Simulation summary

compound & symmetry & case & functional & remark & result & expt. \\
\hline
PtCoO2 & R-3m & - & r2SCAN & - & lattice constant a 2.824 Å; lattice constant c 17.84 Å; density 11.56 g/cm³; mean distance to the nearest neighbour 1.924 Å & a = 2.82, c = 17.8 Å (delafossite) \\
AgNaSe4Y2 & P2/m & external pressure of 4 GPa & r2SCAN & - & lattice constant a 6.919 Å; lattice constant b 4.064 Å; lattice constant c 7.024 Å; density 5.590 g/cm³; mean distance to the nearest neighbour 2.838 Å; shortest distance from Ag to its first shell of neighbours 2.861 Å & - \\
Al2As3In5P4 & R3m & (0001) plane strained biaxially by +0.8% & HSE06 & - & lattice constant a 4.179 Å; lattice constant c 70.93 Å; density 4.535 g/cm³; mean distance to the nearest neighbour 2.512 Å; shortest distance from As to its first shell of neighbours 2.449 Å; longest distance from As to its first shell of neighbours 2.646 Å & - \\
Au3InSb2 & I4/mmm & - & r2SCAN & - & lattice constant a 3.982 Å; lattice constant c 17.50 Å; density 11.36 g/cm³; mean distance to the nearest neighbour 2.782 Å; shortest distance from Au to its first shell of neighbours 2.740 Å; longest distance from Au to its first shell of neighbours 3.013 Å & - \\
anatase (titanium(IV) oxide) & - & - & r2SCAN & - & lattice constant a 3.786 Å; lattice constant c 9.590 Å; density 3.858 g/cm³; mean distance to the nearest neighbour 1.937 Å; shortest distance from Ti to its first shell of neighbours 1.937 Å; longest distance from Ti to its first shell of neighbours 1.989 Å & a = 3.776, c = 9.486 Å (anatase), density 3.87 g/cm³ (anatase, specific gravity) \\
Ru4ScV3 & P4/mmm & - & PBEsol & - & lattice constant a 4.256 Å; lattice constant c 6.049 Å; density 9.123 g/cm³; mean distance to the nearest neighbour 2.598 Å & - \\
Re3Si4 & I4/mmm & external pressure of 8 GPa & r2SCAN & - & lattice constant a 3.028 Å; lattice constant c 19.30 Å; density 12.59 g/cm³; mean distance to the nearest neighbour 2.501 Å; shortest distance from Si to its first shell of neighbours 2.455 Å; longest distance from Si to its first shell of neighbours 3.028 Å & - \\
rhombohedral germanium(II) telluride & - & +3% uniaxial deformation along [11-20] & r2SCAN & - & lattice constant a 4.195 Å; lattice constant c 10.92 Å; density 5.886 g/cm³; mean distance to the nearest neighbour 2.794 Å; shortest distance from Ge to its first shell of neighbours 2.794 Å; longest distance from Ge to its first shell of neighbours 3.318 Å & unstrained GeTe (rhombohedral distorted rocksalt, R3m): a = 4.165, c = 10.67 Å (309 K, hexagonal setting, neutron powder diffraction); unstrained GeTe (rhombohedral, R3m): density 6.19 g/cm³ \\
indium pyrosilicate & C2/m & -2% uniaxial deformation along [001] & HSE06 & - & lattice constant a 6.667 Å; lattice constant b 8.715 Å; lattice constant c 4.621 Å; density 5.046 g/cm³; mean distance to the nearest neighbour 1.712 Å; shortest distance from O to its first shell of neighbours 1.608 Å & In2Si2O7 (C2/m): a = 6.626, b = 8.604, c = 4.707 Å (single crystal, 300 K, single-crystal X-ray diffraction, on the paper's own axes); unstrained In2Si2O7 (C2/m): density 5112 kg/m³ \\
Bi2Te3-type In2Te3 & R-3m & +1.2% uniaxial strain along [0001] & r2SCAN+D3(BJ) & - & lattice constant a 4.257 Å; lattice constant c 29.76 Å; density 6.531 g/cm³; mean distance to the nearest neighbour 2.929 Å; shortest distance from In to its first shell of neighbours 2.875 Å; longest distance from In to its first shell of neighbours 3.148 Å & In2Te3 (tetradymite type, R-3m): a = 4.27, c = 29.65 Å (high-pressure phase); unstrained In2Te3 (α, ordered-vacancy zincblende type, F-43m): density 5.79 g/cm³ (probably mixture of two ordered phases) \\
MgNiSc & I4mm & - & r2SCAN & - & lattice constant a 3.135 Å; lattice constant c 10.93 Å; density 3.958 g/cm³; mean distance to the nearest neighbour 2.660 Å & - \\
AgSbS2 & Pnma & - & PBEsol & - & lattice constant a 6.175 Å; lattice constant b 3.852 Å; lattice constant c 15.25 Å; density 5.380 g/cm³; mean distance to the nearest neighbour 2.474 Å & AgSbS2 (miargyrite, C2/c): density 5.36 g/cm³ \\
CuMnZn6 & P4/mmm & (001) plane strained biaxially by -1% & r2SCAN & - & lattice constant a 3.921 Å; lattice constant c 7.021 Å; density 7.857 g/cm³; mean distance to the nearest neighbour 2.615 Å; shortest distance from Zn to its first shell of neighbours 2.599 Å; longest distance from Zn to its first shell of neighbours 2.773 Å & - \\
Cd3In3P3SSe2 & Cm & external pressure of 0.5 GPa & HSE06 & - & lattice constant a 7.272 Å; lattice constant b 12.60 Å; lattice constant c 7.341 Å; density 5.047 g/cm³; mean distance to the nearest neighbour 2.557 Å; shortest distance from Cd to its first shell of neighbours 2.539 Å & - \\
SrO2 & Cmcm & +1.5% uniaxial strain along [001] & r2SCAN & - & lattice constant a 5.129 Å; lattice constant b 8.250 Å; lattice constant c 4.967 Å; density 3.780 g/cm³; mean distance to the nearest neighbour 1.828 Å; shortest distance from O to its first shell of neighbours 1.495 Å & unstrained SrO2 (tetragonal, I4/mmm): density 4.71 g/cm³ (X-ray density) \\
C2CuN2S2 & P-1 & - & r2SCAN+D3(BJ) & not the ground state & lattice constant a 3.866 Å; lattice constant b 5.426 Å; lattice constant c 5.997 Å; density 2.540 g/cm³; mean distance to the nearest neighbour 1.399 Å & a = 3.916, b = 5.656, c = 6.068 Å (triclinic chain structure, 295 K, synchrotron powder XRD, on the paper's own axes), density 2.356 g/cm³ \\
Ag6F8Sr & R-3 & - & r2SCAN & - & lattice constant a 9.523 Å; lattice constant c 8.954 Å; density 6.283 g/cm³; mean distance to the nearest neighbour 2.268 Å & - \\
Cl2HgO2Sr2 & C2/m & (001) plane strained biaxially by +1% & r2SCAN & doubtful: two programs disagree under PBEsol & lattice constant a 12.03 Å; shortest distance from Hg to its first shell of neighbours 1.991 Å; longest distance from Hg to its first shell of neighbours 1.991 Å & - \\
2H-tungsten(IV) selenide & P6_3/mmc & -1% uniaxial deformation along [0001] & r2SCAN+D3(BJ) & - & lattice constant a 3.301 Å; lattice constant c 12.94 Å; density 9.293 g/cm³; mean distance to the nearest neighbour 2.530 Å; shortest distance from W to its first shell of neighbours 2.530 Å; longest distance from W to its first shell of neighbours 2.530 Å & unstrained WSe2 (2H hexagonal, P63/mmc): a = 3.282, c = 12.96 Å (quoted from earlier work); unstrained WSe2 (P63/mmc): density 9.2 g/cm³ \\
Al2CuIr & P6_3mc & - & r2SCAN & - & lattice constant a 4.157 Å; lattice constant c 7.764 Å; density 8.854 g/cm³; mean distance to the nearest neighbour 2.497 Å & - \\
HgTe & P42/mnm & - & r2SCAN & - & lattice constant a 8.039 Å; lattice constant c 4.648 Å; density 7.256 g/cm³; mean distance to the nearest neighbour 2.812 Å; shortest distance from Te to its first shell of neighbours 2.812 Å; longest distance from Te to its first shell of neighbours 2.901 Å & HgTe (cubic, F-43m): density 8120 kg/m³, or 8.12 g/cm³ \\
TiCo2Al3 & P4/mmm & - & r2SCAN & - & lattice constant a 2.810 Å; lattice constant c 9.741 Å; density 5.327 g/cm³; mean distance to the nearest neighbour 2.509 Å & - \\
P2Ru2Sc & I4/mmm & - & r2SCAN & - & lattice constant a 3.989 Å; lattice constant c 9.223 Å; density 6.992 g/cm³; mean distance to the nearest neighbour 2.434 Å & - \\
BaMn2Bi2 & I4/mmm & at 1.5 GPa & r2SCAN & - & lattice constant a 4.458 Å; lattice constant c 14.54 Å; density 7.643 g/cm³; mean distance to the nearest neighbour 2.990 Å; shortest distance from Mn to its first shell of neighbours 2.815 Å; longest distance from Mn to its first shell of neighbours 3.152 Å & BaMn2Bi2 (ThCr2Si2-type tetragonal, I4/mmm) at ambient pressure: a = 4.49, c = 14.687 Å (300 K, powder XRD) \\